With BEEF-vdW, we obtain for Ca<sub>2</sub>As [I4/mmm] (compare: mixture) a BEEF-vdW formation energy of -0.958 eV per atom, a standard deviation σ<sub>BEEF</sub> of the formation energy E<sub>f</sub> of 0.175 eV per atom, a spread in the energy relative to the mixture of competing phases of 20 meV atom⁻¹ and an ensemble probability of stability against decomposition into its competing phases of 3 %. With DFT-HSE06, we obtain for Zn2TiON2 [P21] a calculated minimum direct band gap of 4.16 eV. Calculations on YAlSe3 [Pm] (light: 520, lifetime: 1, gap: G0W0, bands: semilocal) with a photovoltaic cell's simulation (drift-diffusion, with G0W0's gap and AMSET on r2SCAN's bands) yield a PCE under a 520 nm laser of 0.00 %. Calculations on tetragonal zircon BiVO4 [I41/amd] with DFT-HSE06 yield a volume of 14 Å3/atom. Experimentally, it has a volume of 14.63 Å³/atom (diffraction).